{"compound": "orthorhombic CdHgSeTe", "space_group": "#25", "system": "-2% biaxial strain parallel to (001)", "method": "PBEsol+SOC", "average volume per atom [Å³/atom]": 31}
{"compound": "α-CsPbBr3", "system": "under an applied pressure of 1.5 GPa", "method": "GGA-PBEsol", "cell parameter a [angstrom]": 5.746, "crystallographic density D_x [g/cm³]": 5.075, "nearest-neighbor distance averaged over all atoms [angstrom]": 3.111, "distance from lead to the closest atom in its first coordination shell [angstrom]": 2.873, "longest Pb–neighbour distance in the first coordination sphere [angstrom]": 2.873, "relative volume variation [%]": -5.856, "lab value": "CsPbBr3 (cubic perovskite, Pm-3m) at ambient pressure: a = 5.874 Å; CsPbBr3 (orthorhombic, Pnma) at ambient pressure: density 4.86 g/cm³"}
{"compound": "α-Ti", "space_group": "P63/mmc", "method": "PBEsol+SOC", "mean density of states in a window of roughly ±0.2 eV centred on E_F [states/eV per atom]": 1.047}
{"compound": "rhombohedral CdGeP2", "space_group": "#160", "method": "PBE+D3(BJ)", "enthalpy of formation [eV/atom]": 0.1, "lab value": "CdGeP2 (I-42d): formation enthalpy -97.2 kJ/mol, or -0.252 eV/atom"}
{"compound": "hexagonal AlB3N4", "space_group": "#187", "method": "GW (G₀W₀@PBEsol)", "calculated lowest direct band-gap energy E_dir [eV]": 4.399}
{"compound": "monoclinic Ge3Si3N8", "space_group": "#9", "system": "-1.2% biaxial strain parallel to (001)", "method": "GGA-PBE", "remark": "doubtful", "directionally averaged hole effective mass (harmonic mean) [m_0]": 1.475}
{"compound": "L12 Ni3Fe", "space_group": "#221", "system": "+2.4% biaxial strain parallel to (110)", "method": "GGA-PBEsol", "average volume per atom [Å³/atom]": 11, "lab value": "unstrained Ni3Fe (Pm-3m): volume 11.14 Å³/atom (diffraction)"}
{"compound": "YAlN2", "space_group": "C2/m", "method": "GGA-PBEsol", "calculated lowest direct band-gap energy E_dir [eV]": 2.015}
{"compound": "CaZrO3", "space_group": "Pnma", "method": "r²SCAN", "crystallographic density D_x [g/cm³]": 4.288, "nearest-neighbor distance averaged over all atoms [angstrom]": 2.111, "cell parameter a [angstrom]": 5.479, "b-axis lattice constant [angstrom]": 9.804, "unit-cell parameter c [angstrom]": 5.170, "average of the 4 shortest interatomic distances from the Ca site [angstrom]": 2.219, "lab value": "density 4.621 g/cm³ (perovskite type, X-ray cell volume), a = 4.02 Å (perovskite, pseudocubic cell, on the paper's own axes)"}
{"compound": "monoclinic InNbS2Se2", "space_group": "#6", "system": "uniaxially strained by -0.75% along [001]", "method": "rev-vdW-DF2", "average volume per atom [Å³/atom]": 24}
{"compound": "cubic perovskite KMgF3", "method": "WC", "remark": "doubtful", "directionally averaged hole effective mass (harmonic mean) [m_0]": 2.593}
{"compound": "monoclinic CoPdSi2", "space_group": "#4", "system": "uniaxially strained by -1.5% along [010]", "method": "PET-OMat-S (machine-learned potential)", "elastic strain energy [meV/atom]": 1.085, "uniaxial stress (tension positive) [GPa]": -1.976}